Computed values

formula  space group  case  functional  remark  result  experiment
GaAl₄N₅  No. 82  -  DD-r2SCANH  -  computed energy band gap 5.39 eV  -
In₃Al₂AsSb₄  No. 5  -  DFT (PBEsol)  doubtful: the gap is so narrow that the bands may be inverted  effective mass of electrons 0.03 m₀  -
γ-tellurium dioxide  No. 19  ε_[001] = -1%, uniaxial  PET-MAD-S 1.6 (machine-learned potential)  -  V/N 15.6 Å³ per atom  unstrained TeO2 (P212121): volume = 15.23 Å³/atom (diffraction)
CaMgSi₂P₄  No. 82  -  DD-RSH-CAM  -  computed energy band gap 1.94 eV  -